Ta₅Mn₄Co (P4/mmm), under 16 GPa pressure | DFT-PBEsol | magnetic moment per atom: 0.1 μB/atom
Co₃Al₄ (I4/mmm), (001) biaxial strain, ε_∥ = +1.5%, ε_⊥ = 0 | rVV10 | magnetic moment per atom: 0.4 μB/atom
FePdSe₄ (C2/m), UUD spin structure | r²SCAN+rVV10 | magnetic moment per atom: 0.1 μB/atom
ordered VTiS₂.₅Se₁.₅ (Pm), at the lattice parameters of V₂Sn₂S₅Se₃ | rev-vdW-DF2 | magnetic moment per atom: 0.2 μB/atom
Fe₆GaTl (P4/mmm), (001) in-plane biaxial strain of +0.75% | DFT-HSE06 | magnetic moment per atom: 2.1 μB/atom
MoSbF6 (R-3) | WC | magnetic moment per atom: 0.4 μB/atom
CoIrAg14 (Cmmm) | MN15-L | magnetic moment per atom: 0.1 μB/atom
Fe₆Si (R-3m), under 7.5 GPa pressure | DFT-PBEsol | magnetic moment per atom: 1.6 μB/atom
Co₅Ge (P-3m1), under 10 GPa pressure | SCAN+rVV10 | magnetic moment per atom: 1.4 μB/atom
Fe₂Pt (P-3m1), under 10 GPa pressure | r²SCAN-L | magnetic moment per atom: 2.1 μB/atom
ordered Sr₀.₅Ca₀.₅Ni₂F₆ (C2/m) | PBEsol+U | magnetic moment per atom: 0.4 μB/atom
Fe2In3 (P-3m1), +1% biaxial strain in the (0001) plane | AM05 | magnetic moment per atom: 0.9 μB/atom
CoPd₃ (Pmmn) | DFT-PBEsol | magnetic moment per atom: 0.8 μB/atom; vs measured: CoPd3 (alloy, Fm-3m): saturation moment per atom = 0.85 μB (magnetic induction)
Au₅Mn₂Sb (I4/mmm) | r²SCAN+rVV10 | magnetic moment per atom: 0.0 μB/atom
BaIrF₆ (R-3m), uniaxial strain ∥ [11-20]: -1.5% | DFT-r2SCAN | magnetic moment per atom: 0.1 μB/atom
NiSeO₃ (Pnma), (001) in-plane biaxial strain of -4.5% | TM (remark: not the ground state) | magnetic moment per atom: 0.4 μB/atom
Li₅MnPt₆ (Immm), at the lattice parameters of Mg₅MnPt₆ | DFT-HSE06 | magnetic moment per atom: 0.4 μB/atom
MnFePd₂ (I4/mmm), at the lattice parameters of TiFePd₂ | DFT-PBEsol | magnetic moment per atom: 1.8 μB/atom
Ru₇Si₂O₁₂ (C2/c), at the lattice parameters of Fe₇Si₂O₁₂ | HISS | magnetic moment per atom: 0.2 μB/atom
FeInO₄ (P2₁/c) | DFT-PBEsol | magnetic moment per atom: 0.5 μB/atom
TaCo₆Cu (P4/mmm), uniaxial strain ∥ [001]: +3% | DFT-PBEsol | magnetic moment per atom: 0.9 μB/atom
CrTe3Se8 (P-3m1) | rev-vdW-DF2 | magnetic moment per atom: 0.2 μB/atom
Ni₂PdAl (P4/mmm) | PBEsol+SOC | magnetic moment per atom: 0.2 μB/atom
C₄H₁₂Br₄FeAs (F-43m), [001], [110] shear strain component = +3% | HSE06+D3 | magnetic moment per atom: 0.2 μB/atom
FePdS₂ (P-6m2), under 4 GPa pressure | DFT-HSE06 | magnetic moment per atom: 0.7 μB/atom
MoAu₄ (C2/m), (010) in-plane biaxial strain of +2% | WC | magnetic moment per atom: 0.0 μB/atom
Fe5Pt4Co (P4/mmm) | DFT-PBEsol | magnetic moment per atom: 1.7 μB/atom
Y2FeC (Immm), spins alternating (110) planes | GAM | magnetic moment per atom: 0.0 μB/atom
TiMnIrNi (P4₂/mmc) | DFT-r2SCAN | magnetic moment per atom: 1.0 μB/atom
BaTi2GaO6 (Cm) | AM05 | magnetic moment per atom: 0.1 μB/atom
Ti2Cr2C3 (R3m) | mBEEF | magnetic moment per atom: 0.4 μB/atom
Co₂Cu₅Al (R-3m) | DFT-PBEsol | magnetic moment per atom: 0.4 μB/atom